DFT results

With r2SCAN with independent particles and HSE06's gap, we obtain for Zr2SnO5 in P21/c, no. 14 an electronic permittivity by independent particles of 4.74, a Abbe number of 15.5, a spread of the onset of absorption between polarisations of 0.61 eV, a limiting solar efficiency of a film 500 nm thick of 1.4 % and an absorption coefficient at 589 nm of 0.00 per μm.
With r2SCAN, we obtain for YBe2Al3 in P6/mmm, no. 191 an energy of formation of -0.18 eV/atom.
Calculations on La2ZnTiO6 in P21/c, no. 14 with r2SCAN yield a volume of 12.4 Å³/atom. In experiments on it, the volume is 12.33 Å³/atom (diffraction).
With r2SCAN, we obtain for KBF4 in I-42m, no. 121 a volume of 15.3 Å³/atom. When KBF4 (Pnma) is measured, the volume is 13.90 Å³/atom (diffraction).
Calculations on La2YbY2 in R-3m, no. 166 with r2SCAN yield a largest atomic moment of 0.33 μB, a magnetisation of 0.06 T, a size of the spin polarisation at Fermi level of 16 % and a lead of parallel spins over the best other order of 40.7 meV per magnetic atom.
With strained cells' stresses (r2SCAN), we obtain for NaInS2 in R-3m, no. 166 (temperature: 300, bands: hse06, carriers: holes, doping: 19) a longitudinal modulus, as AMSET was given it of 97 GPa.
Calculations on Th3Al3Si in Imm2, no. 44 with r2SCAN yield an energy of formation of -0.52 eV/atom.
Calculations on Nb2CAs MAX phase in P63/mmc with r2SCAN yield a density of 7.88 g/cm³, a cohesive energy of 6.59 eV/atom and a states at Fermi level of 0.33 per eV per atom. When Nb2CAs (P63/mmc) is measured, the density is 8.025 g/cm³ (theoretical density from lattice parameters).
Calculations on Li4CaSeS2 in R-3m, no. 166 with HSE06 yield a volume of 18.1 Å³/atom.
Calculations on CuBeAl in Imma, no. 74 with r2SCAN yield a net moment of 0.00 μB/atom.
Calculations on RaRu2P2 in I4/mmm, no. 139 with r2SCAN yield an energy of formation of -1.02 eV/atom.
Calculations on NaBeAs in P4/nmm, no. 129 with HSE06 yield a calculated band gap of 1.96 eV.